## Ti₃TaSi₈ [Cm], Cᵢ (q = 0), 24-atom supercell
DFT (PBEsol) results
density of states within about 0.4 eV of the Fermi level: 0.368 states/eV per atom

## HfVH₄ [R-3m], Hf_V (q = 0), 24-atom supercell
DFT (r2SCAN) results
density of states within about 0.4 eV of the Fermi level: 0.287 states/eV per atom
spin polarisation near the Fermi level: 12.78 %
net spin moment of the cell: 5.673 μB
largest spin moment on one atom: 1.721 μB

## face-centered cubic cobalt
DFT (r2SCAN) results
density of states within about 0.4 eV of the Fermi level: 0.737 states/eV per atom
spin polarisation near the Fermi level: -64.66 %
largest spin moment on one atom: 1.968 μB
experiment: Co (cubic close-packed (fcc), nanocrystalline, Fm-3m): ordered moment = 1.8 μB (film, 21.6 nm, for Co, 300 K, SQUID magnetometry)

## Ti₃C₂Ge MAX phase
DFT (PBE) results
density of states within about 0.4 eV of the Fermi level: 0.297 states/eV per atom

## CoCuRh₄O₈ [F-43m]
r2SCAN+rVV10 results
remark: doubtful
density of states within about 0.4 eV of the Fermi level: 0.358 states/eV per atom
spin polarisation near the Fermi level: -47.72 %

## CoWP [Pnma]
DFT (r2SCAN) results
density of states within about 0.4 eV of the Fermi level: 0.579 states/eV per atom

## HfMoAs₂ [Imm2], V_As (q = 0) (next to 4 Hf and 2 Mo), 36-atom supercell
WC results
density of states within about 0.4 eV of the Fermi level: 0.359 states/eV per atom

## Al₃InPAs₂Sb [Amm2], In_Al (q = 0) (next to 2 As, 2 P and 2 Sb), 32-atom supercell
r2SCAN+D4 results
density of states within about 0.4 eV of the Fermi level: 0.343 states/eV per atom

## Au₅Ga [R32], V_Au (q = 0) (next to 10 Au and 2 Ga), 24-atom supercell
DFT (PBE) results
density of states within about 0.4 eV of the Fermi level: 0.331 states/eV per atom

## Sn2Ge3 [Cm]
PBE+D3(BJ) results
density of states within about 0.4 eV of the Fermi level: 0.075 states/eV per atom

## lautite (CuAsS)
DFT (PBE) results
density of states within about 0.4 eV of the Fermi level: 0.100 states/eV per atom

## Si₂CGe [P3m1], P_Ge, substituted fraction x = 1/9
DFT (PBEsol) results
density of states within about 0.4 eV of the Fermi level: 0.257 states/eV per atom